Simulation summary

russellite Bi₂O₆W by r2SCANh → atomic volume 13.8 Å^3/atom; vs observed: volume = 13.55 Å³/atom (diffraction)
Sr2NiMoO6 [I4/m] by r2SCAN → atomic volume 12.1 Å^3/atom; vs observed: volume = 12.16 Å³/atom (diffraction)
Ag₂Se₃Si [Cc] by r2SCAN → atomic volume 23.9 Å^3/atom
Ge₂Te₃ [P3̄m1] by optB86b-vdW → atomic volume 27.4 Å^3/atom